## L12 ErPt<sub>3</sub>
DFT-HSE06 results
a: 4.060 Å
experiment: a = 4.052 Å (X-ray powder diffraction)

## TiRh3 (Pm-3m)
DFT-HSE06 results
a: 3.802 Å
experiment: a = 3.823 Å (AuCu3 type, alloys with 73 to 80 at.% Rh)